DFT results

TiO (P-62m), -0.75% biaxial strain in the (0001) plane by hybrid DFT (HSE06) -> density of states within about 0.2 eV of the Fermi level 0.053 states/eV per atom, energy relative to the unstrained cell 1.783 meV/atom, mean in-plane stress, positive in tension -3.495 GPa
S4Se2Sn2V (C2/m, no. 12), constrained to the TaSn2S4Se2 lattice by r²SCAN+rVV10 -> calculated band gap 0.00 eV
Pb2Se3Sn2Te (P4mm, no. 99) by LAK (remark: doubtful: it includes the strain energy of another functional's geometry) -> formation energy -0.41 eV/atom
silver aluminum sulfide (Aem2, no. 39) by DFT (r2SCAN) (remark: doubtful: it includes the strain energy of another functional's geometry) -> energy relative to the I-42d order 70.26 meV/atom
B4MgSi (Immm, no. 71) by MACE-MPA-0 (machine-learned potential) -> energy relative to the P6/mmm order 24.67 meV/atom
gold(III) chloride (P21/c, no. 14), 4 GPa by evGW0@PBEsol -> calculated smallest direct gap 2.940 eV
O8SiSn3 (C222, no. 21) by DFT (r2SCAN) (remark: doubtful) -> hole mass (harmonic mean over directions) 2.930 m_e
TlSe-type GaInTe2 (I4/mcm, no. 140), ε = +3% along [100], all other strain components zero by GW (G₀W₀@r²SCAN) (remark: doubtful) -> calculated band gap 0.55 eV
AlB2-type chromium diboride (P6/mmm, no. 191), +3% biaxial (0001) strain at constant perpendicular cell length by DFT (r2SCAN) -> density of states within about 0.2 eV of the Fermi level 0.332 states/eV per atom, mean Fermi velocity 4.122 10⁵ m/s, spin polarisation near the Fermi level 46.05 %, largest spin moment on one atom 2.299 μB; vs measured: unstrained CrB2 (hexagonal C32 (AlB2-type), P6/mmm): ordered moment = 0.5 μB (single crystal, for Cr, neutron scattering)
Ca2Mg2SiGe (Pmn21) by MACE-MPA-0 (machine-learned potential) -> energy relative to the Pmc21 order -0.307 meV/atom
BeK2F4 (I-42m) by hybrid DFT (HSE06) -> calculated band gap 8.66 eV
Al5Ni6Si (Cmmm, no. 65) by DFT (PBEsol) -> formation energy -0.66 eV/atom
AlMnSSb (R3m, no. 160) by DFT-LDA (remark: not the ground state; doubtful: it includes the strain energy of another functional's geometry) -> formation energy -0.09 eV/atom
BiKMg (P4/nmm, no. 129) by HSE06@PBE -> calculated band gap 1.07 eV; vs measured: band gap = 0.02 eV (single crystal, 5.2 K, scanning tunnelling spectroscopy)
KInSe2 (R-3m) by hybrid DFT (HSE06) (remark: without LO-TO splitting) -> highest zone-center phonon frequency 193 cm-1
Ga4AlP5 (I-4m2) by DFT-LDA (remark: doubtful: it includes the strain energy of another functional's geometry) -> formation energy -0.44 eV/atom
Ru4IrCoSi2 (P-4m2) by DFT-LDA (remark: doubtful) -> volume 12.8 Å³/atom
CoGeRuZr (F-43m, no. 216) by PET-OMat-S (machine-learned potential) -> longitudinal speed of sound in a polycrystal 5.065 km/s, transverse speed of sound in a polycrystal 2.109 km/s, elastic Debye temperature 288.6 K
Sb4Ta3 (I4/mmm, no. 139) by DFT (PBEsol) -> volume 20.4 Å³/atom
CoIn2Pd6 (C2/m, no. 12) by DFT (PBEsol) -> mean distance from the Co site to its 14 nearest neighbours 2.885 Å
Mg2O7Zn5 (Imm2, no. 44), Imm2 atomic arrangement with 43% mixed pairs by hybrid DFT (HSE06) -> calculated smallest direct gap 2.878 eV, energy relative to the Imm2 order with 29% unlike pairs -2.325 meV/atom
C8H6S2 (P21/c) by rVV10 -> volume 11.4 Å³/atom; vs measured: volume = 11.85 Å³/atom (173 K, diffraction)
Co3NbW (Cc, no. 9) by DFT (PBEsol) -> volume 12.6 Å³/atom
As4Cd2InV (I-4, no. 82), +1.5% isotropic strain within the (001) plane by PET-OMat-S (machine-learned potential) -> energy relative to the unstrained cell 1.889 meV/atom, mean in-plane stress, positive in tension 0.731 GPa
Mg4S7SeZn4 (P3m1, no. 156), +1.5% isotropic strain within the (10-10) plane by DD-RSH-CAM -> calculated band gap 3.57 eV
CoNi3 (P-6m2, no. 187), +1.5% isotropic strain within the (0001) plane by PBEsol+SOC -> largest spin moment on one atom 1.714 μB, largest orbital moment on one atom, in size 0.075 μB; vs measured: unstrained CoNi3 (Fm-3m): ordered moment = 1.9 μB (for Co, neutron diffraction)
N6TiW5 (P3m1, no. 156) by hybrid DFT (HSE06) -> formation energy -0.19 eV/atom
Fe7Al2 (P-3m1) by DFT (r2SCAN) -> net magnetic moment 1.91 μB/atom
Ni3O8SbZn2 (R-3m, no. 166) by rev-vdW-DF2 (remark: not the ground state) -> density of states within about 0.4 eV of the Fermi level 0.238 states/eV per atom, spin polarisation near the Fermi level 86.18 %, largest spin moment on one atom 1.276 μB
PdO2F5 (P1), at 1 GPa by optB88-vdW -> density of states within about 0.2 eV of the Fermi level 0.682 states/eV per atom
SrMg6Al2 (P4/mmm), +0.75% biaxial strain in the (001) plane by rSCAN -> volume 24.4 Å³/atom
AgO2Rb5Se (P4/mmm, no. 123) by GW (G₀W₀@PBE) -> calculated smallest direct gap 2.589 eV